Crystal & Symmetry & System & Functional & V/N [Å³ per atom] & observed \\
\hline
HMnOI & Pmc21 & -3% biaxial strain in the (010) plane & DFT-r2SCAN & 16.3 & - \\
Ta3W2Mo3 & Pmmm & - & EAM (force field) & 16.5 & - \\
ZrCoGe & Pnma & +0.5% biaxial strain in the (001) plane & DFT-HSE06 & 15.3 & - \\
trigonal Ga2B2As3Sb & P3m1 & +2% (10-10) biaxial strain & DFT-r2SCAN & 19.9 & - \\
cubic HCl (hydrogen chloride) & Pm-3m & under 1.5 GPa pressure & rev-vdW-DF2 & 12.0 & HCl (Cmc21) at ambient pressure: volume = 19.77 Å³/atom (diffraction) \\
Ba2FeF6 & I4/mmm & spins ferromagnetic & DFT-r2SCAN & 15.2 & - \\
rhombohedral VCoSi & R-3m & - & r2SCAN-L & 13.4 & VCoSi (Pnma): volume = 12.23 Å³/atom (293 K, diffraction) \\
tetragonal HfTa2Fe3 & P4/mmm & - & mBEEF & 14.4 & - \\